Calculated properties

Zr on the Hf site in cubic BaHfAl4 [F-43m] (sublattice concentration 1/4) was studied in AM05 (remark: doubtful: it includes the strain energy of another functional's geometry), where its ΔE_sub equals -0.51 eV.

monoclinic YScTa2O8 [P2] was studied in PBEsol, where its formation energy from the elements equals -3.31 eV per atom.

PtNiSi2 [P4mm] was studied in PBEsol, where its formation energy from the elements equals -0.56 eV per atom.

GeSi2C2Sn [I-4m2] was studied in LDA, where its density of states N(E) averaged over approximately E_F ± 0.4 eV equals 0.128 states/eV per atom.

the orthorhombic ZrTiN2(010) surface [Pmmn] (t_film = 4.5 Å) was studied in PBE, where its average nearest-neighbor distance equals 2.130 Å, its slab thickness between the outermost nuclei equals 2.298 Å and its shortest interatomic distance equals 2.092 Å.

Within PBEsol, the cubic Al2Ti(111) surface [Fm-3m] (t_film = 17.8 Å) is found to have a density of states N(E) averaged over approximately E_F ± 0.2 eV of 0.844 states/eV per atom.

Within PBEsol, the (100) face of orthorhombic tellurium (Te) [Cmmm] (t_film = 6.8 Å) is found to have a specific surface energy of 0.26 J/m2.

Within r²SCAN+rVV10, tetragonal SrPbMgMoO6 [I-4] is found to have a m_h* (harmonic average over directions) of 1.285 m₀ and a highest Γ-point phonon frequency of the simulation cell of 815.3 cm⁻¹.

the orthorhombic WMoN2(100) surface [Imm2] (t_film = 7.1 Å) was studied in PBE (remark: doubtful: it includes the strain energy of another functional's geometry), where its specific surface energy equals 1.92 J/m2.

rhombohedral Al3GaO6 [R3] was studied in PBE, where its formation energy from the elements equals -2.69 eV per atom.

Within PBE, the trigonal AuCu3Sn4(10-10) surface [P-3m1] (t_film = 7.4 Å) is found to have a density of states N(E) averaged over approximately E_F ± 0.2 eV of 0.554 states/eV per atom.

rhombohedral GST124 (GeSb2Te4) [R-3m] was studied in PBEsol, where its lattice parameter along the a axis equals 4.246 Å, its c-axis lattice parameter equals 38.78 Å, its mass density equals 6.800 g/cc, its average nearest-neighbor distance equals 2.980 Å and its shortest interatomic distance equals 2.932 Å. Measurements on GeSb2Te4 (R-3m) find a = 4.24, c = 41.125 Å (stable, layered) and a density of 6.467 g/cm³ (stable, layered, calculated from lattice parameters).

Within PBEsol, the (001) surface of W2MoSi6 [C222] (13.2 Å film) is found to have an average nearest-neighbor distance of 2.502 Å, a slab thickness between the outermost nuclei of 11.10 Å and a shortest interatomic distance of 2.432 Å.

A 2D form of trigonal In2SeS [P3m1] (number of layers: 1) was studied in HSE06 (remark: doubtful), where its CBM depth below vacuum equals 4.19 eV.

Within PBEsol, the (100) face of orthorhombic hafnium titanate (HfTiO4) [Pmn21] (t_film = 3.9 Å) is found to have a CBM depth below vacuum of 3.34 eV.

The (110) face of metacinnabar (mercury sulfide) (t_film = 8.3 Å) was studied in HSE06, where its CBM depth below vacuum equals 4.57 eV.

The (100) surface of D022 VNi3 [I4/mmm] (5.3 Å film) was studied in r²SCAN, where its density of states N(E) averaged over approximately E_F ± 0.2 eV equals 1.361 states/eV per atom.

Within PBE+D3(BJ), Sb on the S site (site 5 of 5) in trigonal Mo4S5Se3 [P3m1] (sublattice concentration 1/15) is found to have a lattice parameter along the a axis of 3.208 Å, a c-axis lattice parameter of 24.69 Å, an average distance from the impurity site to the 3 nearest atoms of 2.745 Å and a relative change in volume per atom of 0.954 %.

In substituting for Al in B2 RuAl [Pm-3m] (1 in 16) was studied in PBEsol, where its lattice parameter along the a axis equals 2.991 Å, its average distance from the impurity site to the 8 nearest atoms equals 2.640 Å and its relative change in volume per atom equals 1.518 %.

Within PBEsol, tetragonal Sr2TiNbO6 [I4/m] is found to have a density of states N(E) averaged over approximately E_F ± 0.4 eV of 0.209 states/eV per atom.

rocksalt gallium arsenide [Fm-3m] was studied in PET-OMat-S (machine-learned potential), where its Voigt–Reuss–Hill shear modulus equals 19.54 GPa, its E_VRH equals 52.86 GPa, its c11 equals 137.3 GPa, its c12 equals 20.78 GPa, its c44 equals 7.39 GPa and its Poisson's ratio (Voigt–Reuss–Hill average) equals 0.352. In the lab, GaAs (F-43m) shows a shear modulus of 48.7 GPa, a Young's modulus of 119 GPa (single crystal) and a Poisson's ratio of 0.244 (isotropic average of measured elastic constants).

Within r²SCAN+D3(BJ), a sheet of WMoS2Se2 [Pm] (2 layers) is found to have a cleavage energy of 0.46 J/m2.

Within PBEsol, FeYAsS [P4/nmm] is found to have a density of states N(E) averaged over approximately E_F ± 0.2 eV of 0.599 states/eV per atom, a spin polarization around the Fermi energy of -54.87 % and a max. atomic spin moment m_s of 1.779 Bohr magnetons.

the monoclinic Sc5AlN6(100) surface [C2/m] (t_film = 19.9 Å) was studied in PBEsol, where its work function Φ equals 3.39 eV.

Within r²SCAN, a neutral As antisite on the Al site (site 5 of 6) in monoclinic Al6PAs5 [Pm] (24-atom host supercell) is found to have a net spin magnetisation per cell of 0.003 Bohr magnetons and a max. atomic spin moment m_s of 0.000 Bohr magnetons.

A neutral H monovacancy (next to 4 Ti) in tetragonal ZrTiH2 [P-4m2] (supercell size: 32 atoms, reference: pure elements) was studied in PET-OMAD-S (machine-learned potential), where its ΔE_f equals 0.97 eV.

the tetragonal Ti3NbN4(100) surface [I4/mmm] (t_film = 10.7 Å) was studied in PBE, where its work function Φ equals 2.96 eV.

cubic BaSrZrSnO6 [F-43m] was studied in r²SCAN (remark: doubtful: the cell and its end members may not have kept one structure), where its mixing energy relative to Ba2ZrSnO6 and Sr2ZrSnO6 in the Fm-3m structure equals 3.778 meV per atom.

Within RPBE, tetragonal BaCuRuAs2 [I-4m2] is found to have a density of states N(E) averaged over approximately E_F ± 0.4 eV of 0.752 states/eV per atom.

Within PBE, the rocksalt hafnium carbide(110) surface (t_film = 13.0 Å) is found to have a work function Φ of 3.55 eV. When HfC (Fm-3m) is measured, the work function is 4.63 eV.

The (0001) surface of Ag [R-3m] (7.3 Å film) was studied in WC+SOC (remark: doubtful), where its density of states N(E) averaged over approximately E_F ± 0.2 eV equals 0.310 states/eV per atom.

tetragonal yttrium tantalate (YTaO4) [I-4m2] was studied in PBEsol, where its theoretical bandgap energy equals 2.62 eV. Measurements on YTaO4 (phase not stated) find an optical gap of 5.1 eV (undoped, absorption and luminescence spectra).